Calculations on Sn16O31 in Fmm2 (no spin) with r2SCAN yield a ΔH_f of -1.81 eV/atom. Calculations on a hydrogen interstitial in α-Co2Si with r2SCAN yield a binding energy E_b of one inserted H atom of -0.58 eV, a partial atomic volume of a single added H atom of 2.3 Å^3, a total magnetic moment of the cell with one extra H atom relative to the pristine cell of -0.36 Bohr magnetons and a total moment difference M_tot(host) − M_tot(host + one H atom) of 0.36 Bohr magnetons. Calculations on triclinic RhSn8Ge15O48 in P1 with r2SCAN (remark: the magnetic order is undecided) yield a largest atomic magnetic moment of 0.47 Bohr magnetons, a magnetization of 0.01 T and a lowest energy among non-FM spin configurations, referenced to FM of 0.0 meV per magnetic atom. Calculations on rhombohedral ZrBr in R-3m with r²SCAN+D4 yield a cell volume per atom of 25.5 Å^3/atom. In the lab, it shows a volume of 24.86 Å³/atom (diffraction). With HSE06, we obtain for Lu2WO6 in P2/c a net magnetization of 0.00 Bohr magnetons per atom. Calculations on Cr3GaC2 in P63/mmc with r2SCAN yield a cell volume per atom of 10.9 Å^3/atom. Calculations on InGaAsP in R3m with r2SCAN yield a ρ of 4.97 g/cc, a signed distance to the hull of all other phases (positive above) of 43 meV/atom and a cohesive energy of 3.28 eV/atom. With r2SCAN, we obtain for triclinic CrBe8Si7As12P4 in P1 a net magnetization of 0.00 Bohr magnetons per atom. Calculations on TaCoSi in Pnma with r2SCAN yield a ΔH_f of -0.67 eV/atom. Calculations on tetragonal As2OS2 in P4/nmm with r²SCAN+rVV10 yield a ρ of 4.58 g/cc, a signed distance to the hull of all other phases (positive above) of 250 meV/atom and a cohesive energy of 3.32 eV/atom. Calculations on orthorhombic Y3Co3Si7 in Amm2 with r2SCAN yield a calculated band gap of 0.00 eV. With r2SCAN, we obtain for a (130)-oriented surface of orthorhombic Ti3ZnN in Cmcm a ΔE_ads of undissociated H2O at the r²SCAN level of -0.98 eV.